Computed values

* HfTaCr2C4 [R-3m, No. 166]: PET-OMat-S (machine-learned potential) volume 10 Å^3/atom
* Mn2Pd3Al [P4mm, No. 99]: mBEEF near-Fermi-level density of states (DOS, window half-width ≈ 0.2 eV) 0.484 states/eV per atom, near-E_F spin polarization -42.54 %, maximum local spin moment 4.103 μB
* C2H4O2SSe [Pc], at 1.5 GPa: PET-OMat-S+D3(BJ) (machine-learned potential) volume 11 Å^3/atom [measured: C2H4O2SSe (Pc) at ambient pressure: volume = 11.87 Å³/atom (173 K, diffraction)]
* LiAlSnPbO6 [R3, No. 146]: hybrid DFT (HSE06) D_calc 6.837 g/cm^3, average nearest-neighbour interatomic distance 1.951 Å, length of lattice vector a 5.174 Å, lattice constant c 14.33 Å, Li-site bond length averaged over the 6 nearest neighbours 2.271 Å